First-principles data

rhombohedral SnSiO<sub>3</sub> [R-3] was studied in DFT-LDA (remark: doubtful: it relaxed to a cell whose proportions differ from the given one's by over 8%), where its G<sub>H</sub> equals 45.02 GPa, its Young's modulus (Voigt–Reuss–Hill average) equals 107.7 GPa, its single-crystal elastic constant C11 equals 261.2 GPa, its single-crystal elastic constant C12 equals 75.78 GPa, its single-crystal elastic constant C13 equals 13.71 GPa and its single-crystal elastic constant C33 equals 35.86 GPa.

Within PBEsol+D3, orthorhombic Ag-Zn-In-Ga compound Ag<sub>4</sub>Zn<sub>2</sub>InGa [Cmmm] (remark: doubtful: it includes the strain energy of another functional's geometry) is found to have a ΔE<sub>f</sub> of -0.09 eV/atom.

Within DFT (r2SCAN), trigonal Cd<sub>6</sub>SSe<sub>5</sub> [P3m1] is found to have a cell length a of 4.310 Å, a cell length c of 21.09 Å, a density of 5.392 g/cm³ and an avg. NN distance r<sub>NN</sub> of 2.626 Å.

L12 MnPt<sub>3</sub> [Pm-3m] (-1.6% biaxial strain parallel to (110)) was studied in r²SCAN+rVV10, where its average DOS within approximately ±0.2 eV of the Fermi level equals 0.687 states/eV per atom, its mean carrier speed at the Fermi energy equals 4.793 10⁵ m/s, its near-E<sub>F</sub> spin polarization equals 21.26 % and its max. atomic spin moment m<sub>s</sub> equals 4.017 Bohr magnetons. In experiments on unstrained MnPt3 (Pm-3m), the ordered moment is 3.6 μB (for Mn, 77 K, neutron diffraction with magnetization).

NbV5 [C2/m] was studied in hybrid DFT (HSE06), where its theoretical band gap E<sub>g</sub> equals 0.00 eV.

4H-SiC [P63mc] (+2.4% uniaxial strain along [11-20]) was studied in PBEsol on HSE06 bands with spin–orbit coupling, where its spherically averaged electron mobility μ<sub>n</sub> (300 K) equals 1054 cm²/Vs, its electron mobility along the stress direction at room temperature equals 2159 cm²/Vs, its μ<sub>n</sub> (⊥ stress, avg., 300 K) equals 501.2 cm²/Vs, its orientation-averaged mobility of holes at room temperature equals 308.3 cm²/Vs, its μ<sub>p</sub> (∥ stress, 300 K) equals 165.9 cm²/Vs and its μ<sub>p</sub> (⊥ stress, avg., 300 K) equals 379.5 cm²/Vs. In the lab, SiC (4H, P63mc) shows a hole mobility of 0.012 m²/(V s), or 120 cm²/(V s) (300 K, undoped). In the lab, unstrained SiC (4H, P63mc) shows an electron mobility of 950 cm²/(V s) (300 K, drift mobility).

Within DFT (PBEsol), Ag2LaYSe4 [P2/m] (on the lattice of Na2LaYSe4) is found to have a wavenumber of the lowest-lying optical phonon at the Brillouin zone centre (negative if imaginary) of -42.80 cm^-1, an orientationally averaged electronic relative permittivity ε<sub>r</sub>,∞ of 8.926 and a static refractive index n(0) averaged over directions of 2.988.

tetragonal calcium tin selenide (CaSnSe<sub>2</sub>) [P4/mmm] was studied in SevenNet-l3i5 (machine-learned potential), where its G<sub>H</sub> equals 22.48 GPa, its Young's modulus (Voigt–Reuss–Hill average) equals 57.64 GPa, its single-crystal elastic constant C11 equals 73.98 GPa, its single-crystal elastic constant C12 equals 39.79 GPa, its single-crystal elastic constant C13 equals 19.24 GPa and its single-crystal elastic constant C33 equals 92.83 GPa.